Computed values

PBEsol predicts that MgZnO2 (C2/m) (-3.6% uniaxial strain along [100]) has a volume per atom of 9.4 Å^3/atom.

PBE predicts that CrB-type NdGa (+1% (010) biaxial strain) has a volume per atom of 27.2 Å^3/atom. Experimentally, unstrained NdGa (Cmcm) has a volume of 26.04 Å³/atom (diffraction).

PET-OMat-S (machine-learned potential) predicts that CsFe$_2$SiAs (I4mm, No. 107) (+1% (001) biaxial strain) (remark: doubtful: it relaxed to a cell whose proportions differ from the given one's by over 8%) has a volume per atom of 22.7 Å^3/atom.

PBE predicts that ordered Si$_{0.75}$Sn$_{0.25}$ (P$\bar{4}$m2, No. 115) has a volume per atom of 23.9 Å^3/atom.

PET-OMAD-S (machine-learned potential) predicts that MnP-type PdGe has a volume per atom of 15.8 Å^3/atom. When PdGe (Pnma) is measured, the volume is 15.75 Å³/atom (diffraction).

LDA predicts that GaSb (gallium antimonide) (uniaxial [111] strain of -3%) has a volume per atom of 27.2 Å^3/atom.

PBEsol gives Ni$_6$AuCu$_2$Sn$_3$ intermetallic (Immm, No. 71) (+2% (100) biaxial strain) a volume per atom of 13.6 Å^3/atom.

PET-OMat-S (machine-learned potential) predicts that RbCuAlN2 (P-4m2) has a volume per atom of 17.0 Å^3/atom.

PBE+rVV10L gives Ge$_2$SbGaTe$_5$ (P3m1, No. 156) (+1% (0001) biaxial strain) a volume per atom of 28.6 Å^3/atom.

PBE predicts that KLaCr$_2$O$_6$ (potassium lanthanum chromium oxide) (P4/mmm, No. 123) (under 8 GPa pressure) has a volume per atom of 10.9 Å^3/atom.

SevenNet-l3i5 (machine-learned potential) gives B1 ErS (remark: not the ground state) a volume per atom of 20.4 Å^3/atom. Experimentally, it has a volume of 20.15 Å³/atom (diffraction).

PBE predicts that Sc2TaNbN4 (P3m1) (at 2.5 GPa) has a volume per atom of 10.9 Å^3/atom.

LDA predicts that BaCdW2O8 (I-4) has a volume per atom of 13.8 Å^3/atom.

PBE predicts that CdMnS$_2$ (cadmium manganese sulfide) (R3m, No. 160) (remark: not the ground state) has a volume per atom of 24.1 Å^3/atom.

PET-MAD-S 1.6 (machine-learned potential) predicts that TaNb$_2$P$_3$ (tantalum niobium phosphide) (Immm, No. 71) has a volume per atom of 16.5 Å^3/atom.

PET-OMat-S (machine-learned potential) predicts that WTi<sub>4</sub>CN<sub>4</sub> (P3m1, no. 156) has a volume per atom of 10.1 Å^3/atom.

PW91 predicts that wurtzite HgS (P6$_3$mc, No. 186) has a volume per atom of 27.0 Å^3/atom. In the lab, HgS (F-43m) shows a volume of 25.05 Å³/atom (diffraction).

PBE+U predicts that MgCrB3O7 (Cmme) has a volume per atom of 8.7 Å^3/atom.

MACE-MPA-0 (machine-learned potential) predicts that HfZrV$_2$Si$_4$ (hafnium zirconium vanadium silicide) (Pmm2, No. 25) has a volume per atom of 15.7 Å^3/atom.

PBEsol predicts that MgZn$_2$O$_3$ (magnesium zinc oxide) (Cm, No. 8) has a volume per atom of 11.8 Å^3/atom.

GFN1-xTB (tight binding) predicts that SnSi$_3$CGe$_3$ (Cm, No. 8) (+1% (100) biaxial strain) has a volume per atom of 20.8 Å^3/atom.

PBEsol predicts that 27R-SiC (uniaxial [11$\bar{2}$0] strain of -1.6%) has a volume per atom of 10.2 Å^3/atom. Measurements on unstrained SiC (27-layer polytype, R3m) find a volume of 10.34 Å³/atom (diffraction).

r²SCAN gives Sc$_2$BN$_3$ (P4/mmm, No. 123) a volume per atom of 10.4 Å^3/atom.

LDA predicts that Cs2GeSe3 (C2/m) has a volume per atom of 35.0 Å^3/atom.

PBE gives TiMoCN (P3m1, No. 156) (uniaxial [1$\bar{1}$00] strain of -0.5%) a volume per atom of 10.3 Å^3/atom.

MACE-MPA-0 (machine-learned potential) gives 2H-AlP a volume per atom of 20.8 Å^3/atom.

PET-OMAD-S (machine-learned potential) predicts that Ba$_2$TiSnO$_6$ (barium titanium tin oxide) (P4/mmm, No. 123) has a volume per atom of 13.3 Å^3/atom.

SevenNet-l3i5 (machine-learned potential) gives TiGe (titanium germanide) (F$\bar{4}$3m, No. 216) a volume per atom of 25.8 Å^3/atom.

MACE-MPA-0 (machine-learned potential) gives Co$_{11}$Pd$_3$ intermetallic (P3m1, No. 156) (+1.2% (0001) biaxial strain) a volume per atom of 12.2 Å^3/atom.

r²SCAN predicts that L12 CuNi$_3$ has a volume per atom of 10.7 Å^3/atom.

Stillinger-Weber (force field) gives Cd4HgSe5 (P3m1) (P3m1 order with 20% unlike pairs) a volume per atom of 27.8 Å^3/atom.

vdW-DF2 gives Pt$_3$RhAl$_4$ intermetallic (R3, No. 146) a volume per atom of 15.9 Å^3/atom.